Simulation summary

Within DFT-r2SCAN, Cu_Ni (13-fold site) in Ni2Pt3Co4Fe3 (space group Pm, #6) (1 in 6) is found to have a substitutional energy of 0.22 eV.

Within DFT-PBEsol, Pt3Ni3Pd2Fe2 (space group P1, #1) is found to have a DOS within ~0.4 eV of E_F of 1.006 states/eV per atom, a spin polarization near the Fermi level of -37.59 %, a highest spin magnetic moment among all atomic sites of 2.985 μ_B and a ΔH_mix relative to FePdNi3 (P-1) and FePdPt3 (P-1) of -24.43 meV/atom.

Mg substituting for In (next to 2 As and 2 P) in In2Ga4P3As3 (space group P1) (1 in 4) was studied in DFT-PBEsol, where its computed gap between the highest occupied and lowest unoccupied levels equals 0.000 eV.

Within DFT-HSE06, CuNb2Si2(010) (space group Immm, #71) (12.9 Å film) is found to have a vacuum work function of 4.43 eV.

Within DFT-HSE06, AgPd2Ti2(100) (space group P4/mbm, #127) (7.4 Å film) is found to have a computed VBM–CBM gap of 0.00 eV.

A sheet of NpI3 (space group Cmcm) (1 layer) was studied in HSE06+D3(BJ), where its total magnetic moment per atom equals 1.00 μB/atom.

Within DFT-PBEsol, Au3Ca2Sr(110) (space group P4/mmm, #123) (5.1 Å film) is found to have a computed VBM–CBM gap of 0.00 eV.

Mo_In in wurtzite indium monophosphide (1 in 18) was studied in DFT-PBEsol, where its computed largest gap near E_F equals 0.409 eV and its computed gap between the highest occupied and lowest unoccupied levels equals 0.000 eV. In the lab, InP (P63mc) shows a band gap of 1.42 eV (nanostructure, 300 K, photoluminescence).

Within DD-RSH-CAM, a neutral Ti vacancy in TiGe3O8 (space group P2/m) (48-atom cell) (remark: doubtful) is found to have a computed largest gap near E_F of 1.930 eV.

FeB (space group Cmcm) was studied in HSEsol, where its DOS within ~0.4 eV of E_F equals 0.295 states/eV per atom, its spin polarization near the Fermi level equals -22.88 % and its highest spin magnetic moment among all atomic sites equals 2.594 μ_B. As measured, FeB (Pnma) has an ordered moment of 1.1 μB (for Fe, 4 K, magnetisation).

Within r²SCAN+D3(BJ)+SOC, Zn_Cd in Hg2CdSTe2 (space group Cm, #8) (1 in 6) (remark: doubtful: it includes the strain energy of another functional's geometry) is found to have a substitutional energy of -0.06 eV.

AuSn(110) (space group Pm-3m, #221) (14.8 Å film) was studied in DFT-HSE06, where its vacuum work function equals 4.35 eV.